Simulation summary

With LAK, we obtain for a neutral oxygen vacancy defect (v_O) (site 5 of 6) in AlGa3O6 (#8) (periodic cell with 30 atoms) a calculated widest band gap in the vicinity of the Fermi level of 2.893 eV and a calculated HOMO-LUMO gap of 2.893 eV. As measured, Al0.5Ga1.5O3 (alloy, monoclinic beta, C2/m) has a band gap of 5.15 eV (film, XPS energy loss onset).
Calculations on GeSi5(100) surface (#44) (slab thickness 3.9 Å, H-passivated) with LDA yield a calculated lowest direct bandgap of 1.985 eV.
Calculations on Al2NiCo(001) surface (#4) (9.1-Å-thick slab) with r2SCAN yield a surface energy γ of 2.7 J/m2.
With PBE, we obtain for Pt8Si3Ge (#123) a volume per atom of 16 Å3/atom.